Simulation summary

Calculations on alpha-Fe2SiO4 with r²SCAN+D4 yield a formation enthalpy of -2.06 eV per atom. In the lab, it shows a formation enthalpy of -1479.3 kJ/mol (fayalite, 298 K).

Calculations on Cd4As2Br3 [Pa-3, #205] with HSE06+D3 yield a formation enthalpy of -0.54 eV per atom.

Calculations on K2Mg(CO3)2 [R-3m] with r2SCAN yield a formation enthalpy of -2.06 eV per atom.

With HSEsol, we obtain for rock-salt UO a formation enthalpy of -2.64 eV per atom.

Calculations on the lithium magnesium vanadium oxide LiMgVO4 [Cmcm, #63] with BLYP yield a formation enthalpy of -2.71 eV per atom.

Calculations on hexagonal LaBr3 with B3LYP yield a formation enthalpy of -2.27 eV per atom. Experiment gives it a formation enthalpy of -907.09 kJ/mol (298 K).

Calculations on aluminate sodalite WAl6Ca4O16 [I-43m, #217] with r²SCAN0 yield a formation enthalpy of -3.21 eV per atom.

Calculations on Er3Al5O12 [Ia-3d] with r²SCAN+D3 yield a formation enthalpy of -3.65 eV per atom.

Calculations on orthorhombic SiSe2 with RPBE (remark: it relaxed far from the starting structure) yield a formation enthalpy of -0.49 eV per atom. Measurements on it find a formation enthalpy of -180 kJ/mol (298 K, thermochemical tables).

With RPA, we obtain for the Pr-Pt compound PrPt [Pnma, #62] (geometry: r2SCAN) a formation enthalpy of -1.10 eV per atom. In the lab, PrPt (Cmcm) shows a formation enthalpy of -206.9 kJ/mol (298 K, high temperature calorimetry).

With vdW-DF-cx, we obtain for Ba2RbP5O15 [Pc, #7] a formation enthalpy of -2.54 eV per atom.

Calculations on rutile SnO2 [P42/mnm] (on the r2SCAN structure) with RPA (remark: from white Sn) yield a formation enthalpy of -1.95 eV per atom. In experiments on it, the formation enthalpy is -577.6 kJ/mol, or -1.995 eV/atom (tetragonal, 298.15 K).

With HSE06+D3, we obtain for Cs2MgSn3Se8 [P212121] a formation enthalpy of -0.87 eV per atom.

With HSEsol, we obtain for Mg10Si3O18H4 [Pnn2, #34] a formation enthalpy of -2.66 eV per atom. Experimentally, Mg10Si3O18H4 (superhydrous B, Pnnm) has a formation enthalpy of -9328 kJ/mol, or -2.762 eV/atom (298 K, drop-solution calorimetry).

With r²SCAN+D4, we obtain for A15 Mo3Si [Pm-3n, #223] a formation enthalpy of -0.35 eV per atom. In the lab, it shows a formation enthalpy of -116.4 kJ/mol (cubic).

Calculations on Ce15B8N25 [R-3c, #167] with HSE06+D3 yield a formation enthalpy of -1.56 eV per atom.